Computed values

1. RuB in P6̄m2: DFT (PBE) volume 10.2 Å³/atom
2. Sr₂FeTcO₆ in I4/m: r²SCAN+U volume 12.1 Å³/atom
3. GdLuS₃ in Cmcm: r²SCAN+rVV10 volume 22.0 Å³/atom
4. La₂RuSbSe in P4/nmm: DFT (PBE) volume 26.7 Å³/atom
5. Ba2Ca3AuBi3 in P63/mcm: DFT (PBE) volume 35.3 Å³/atom
6. TiTa₄SiC₄ in P3m1, spin-unpolarized: DFT (PBE) volume 12.1 Å³/atom
7. V₃Te₄ in C2/m: DFT (PBE) volume 23.3 Å³/atom [experimental value: volume = 22.29 Å³/atom (diffraction)]
8. LiLuSn in P6₃mc: r2SCAN meta-GGA volume 21.8 Å³/atom
9. SrBePH in P4/nmm: r2SCAN meta-GGA volume 16.0 Å³/atom
10. EuIrAl₄Si₂ in P4/mmm: r2SCAN meta-GGA volume 18.1 Å³/atom [experimental value: volume = 18.18 Å³/atom (295 K, diffraction)]
11. K₂Os₂O₉ in R3̄: r2SCAN meta-GGA volume 17.0 Å³/atom
12. BaTa₂Se₄ in Cmm2: r²SCAN+rVV10 volume 24.8 Å³/atom
13. Fe₄Cl₁₃ in P1̄: r²SCAN+rVV10 volume 24.6 Å³/atom
14. ordered AtI₀.₅Cl₀.₅ in Pm: r²SCAN+rVV10 volume 41.0 Å³/atom
15. palmierite-type Ba₃(PO₄)₂: DFT (PBE) volume 15.2 Å³/atom [experimental value: volume = 14.63 Å³/atom (300 K, diffraction)]
16. LiIrS₂ in P3̄m1: HSE06 hybrid DFT volume 15.8 Å³/atom
17. LuPO₄ in P6₄22: DFT (PBE) volume 14.0 Å³/atom [experimental value: LuPO4 (I41/amd): volume = 11.45 Å³/atom (diffraction)]
18. N₃S₄Br in Cmcm: r²SCAN+D4 volume 22.4 Å³/atom
19. BaSrFe4O8 in P-31m: DFT (PBE) volume 14.9 Å³/atom [experimental value: volume = 14.62 Å³/atom (diffraction)]
20. K₄Na₂Al₂H₁₁ in P4mm: r2SCAN meta-GGA volume 13.9 Å³/atom
21. KMnCl₄ in R3̄: r2SCAN meta-GGA volume 26.8 Å³/atom
22. perovskite ThTaN₃: DFT (PBE) volume 13.4 Å³/atom
23. CaFe3O6 in C2/m: r²SCAN+U volume 12.7 Å³/atom
24. Mn2PdF6 in P-31m: r2SCAN meta-GGA volume 13.1 Å³/atom